Formula; Space group; Case; lab value; Method; Remark; Result
orthorhombic NbMoAs2; Imm2, #44; (1+1) SL; -; r²SCAN; -; volume 16.8 Å³/atom
NbMoWAl; P4/mmm; 1 + 1 superlattice; -; r²SCAN; -; energy of formation -0.01 eV/atom
KO; Cmce; -; -; PBEsol; -; "onset of strong absorption (10 per μm) 3.394 eV; reflectance at 589 nm 7.391 %; refractive index at 589 nm 1.747; extinction coefficient at 589 nm 0.000; refractive index at 193 nm 1.922; extinction coefficient at 193 nm 0.370"
AgAuAl2; Pm; 1 + 1 superlattice; -; r²SCAN; -; density of states within about 0.4 eV of the Fermi level 0.215 states/eV per atom
monoclinic La2NiPtCu4; Pm, #6; (1+1) SL; -; r²SCAN; -; volume 18.8 Å³/atom
trigonal Mg2ZnAs2; P3m1, #156; -; -; WC; -; "onset of strong absorption (10 per μm) 1.746 eV; reflectance at 589 nm 43.94 %; refractive index at 589 nm 4.653; extinction coefficient at 589 nm 1.117; refractive index at 193 nm 0.908; extinction coefficient at 193 nm 2.437"
trigonal Ba2Sr2Pt2AuZn; P3m1, #156; (4+4) SL; -; r²SCAN; doubtful: differences from other cells or methods may come from unequal k-meshes, smearings or other settings; density of states within about 0.4 eV of the Fermi level 0.665 states/eV per atom
Sc6BC; P2/c; 2 + 2 superlattice; -; PET-OMat-S (machine-learned potential); -; energy of formation -0.14 eV/atom
Cr2Mn3Al; P4/mmm; -; -; MACE-MPA-0 (machine-learned potential); -; energy of formation -0.15 eV/atom
trigonal KAuAl2O4; P-3m1, #164; (2+2) SL; -; HLE17; -; hole mass (harmonic mean over directions) 4.357 m_e
MgHfZrPd; P4mm; -; -; HSE06; doubtful: it includes the strain energy of another functional's geometry; energy of formation -0.48 eV/atom
Y2CdAg; Fm-3m; -; -; TM; -; density of states within about 0.4 eV of the Fermi level 0.964 states/eV per atom
orthorhombic AgCu2; Cmcm, #63; -; -; EAM (force field); doubtful: it relaxed to a cell whose proportions differ from the given one's by over 8%; elastic Debye temperature 216.9 K
tetragonal Ta5Cu; P4/mmm, #123; -; -; r2SCAN+SOC; -; density of states within about 0.4 eV of the Fermi level 1.007 states/eV per atom
orthorhombic Li2SiTe3; Imm2, #44; -; -; TPSS; -; calculated band gap 0.28 eV
tetragonal Ti4NiPt; P4/mmm, #123; (1+1) SL; -; PBEsol; -; bulk modulus 164 GPa
monoclinic FePtCo2Mn8; Pm, #6; -; -; PBEsol+DMFT; -; "largest lasting moment of a d shell in the paramagnet 1.305 μB; largest instantaneous moment of a d shell 2.420 μB; mass enhancement of the quasiparticles 2.385"
Al2S2Te; I41md; -; -; PBEsol; doubtful: two programs disagree under PBEsol; volume 24.8 Å³/atom
monoclinic CuPtAl3; P2/m, #10; (1+1) SL; -; LDA; -; density of states within about 0.4 eV of the Fermi level 0.209 states/eV per atom
Y2Si3Ge3; Amm2; 1 + 1 superlattice; -; HISS; -; density of states within about 0.4 eV of the Fermi level 0.259 states/eV per atom
cubic Ti3Pt; Pm-3m, #221; -; Ti3Pt (Pm-3n): volume 15.91 Å³/atom (diffraction); r²SCAN; -; volume 16.1 Å³/atom
YTaN2; P63/mmc; -; -; TM; doubtful: it includes the strain energy of another functional's geometry; energy of formation -1.56 eV/atom
Rb2Al2AsP; P2/m; 1 + 1 superlattice; -; MS1; doubtful: it includes the strain energy of another functional's geometry; energy of formation -0.53 eV/atom
tetragonal ZrTaNbN; P4mm, #99; (1+1) SL; -; PBEsol+DMFT; -; "largest lasting moment of a d shell in the paramagnet 0.153 μB; largest instantaneous moment of a d shell 1.734 μB; mass enhancement of the quasiparticles 1.052"
MgSiAsP; I212121; 1 + 1 superlattice; -; SCAN+rVV10; -; volume 21.8 Å³/atom
cubic KFeO3; Pm-3m, #221; -; -; r²SCAN; -; "density 4.256 g/cm³; mean distance to the nearest neighbour 2.069 Å; lattice constant a 3.821 Å; mean distance from Fe to its 6 nearest neighbours 1.910 Å"
Cu2AlGaO4; P2/c; 2 + 2 superlattice; -; SevenNet-l3i5 (machine-learned potential); -; "shear modulus (Hill average) 62.25 GPa; Young's modulus (Hill average) 165.1 GPa; Poisson's ratio (Hill average) 0.326; longitudinal speed of sound in a polycrystal 6.588 km/s; transverse speed of sound in a polycrystal 3.349 km/s; elastic Debye temperature 506.1 K"
tetragonal tin(IV) sulfide; I-42d, #122; -; -; PBEsol+D3(BJ); -; hole mass (harmonic mean over directions) 0.683 m_e
L12 TiPt3; Pm-3m, #221; -; -; HSE06; doubtful: the average over energy may be far from the value at the Fermi level itself, and can even change the other way; density of states within about 0.4 eV of the Fermi level 0.336 states/eV per atom
cubic TaCo2; Fd-3m, #227; -; -; SevenNet-0 (machine-learned potential); -; energy of formation -0.25 eV/atom
tetragonal Ti6ZnSn; P4/mmm, #123; (1+1) SL; -; MACE-MPA-0 (machine-learned potential); -; bulk modulus 103 GPa
trigonal TiCrMo2C2N2; P-3m1, #164; (2+2) SL; -; PBEsol+DMFT; -; calculated band gap 0.00 eV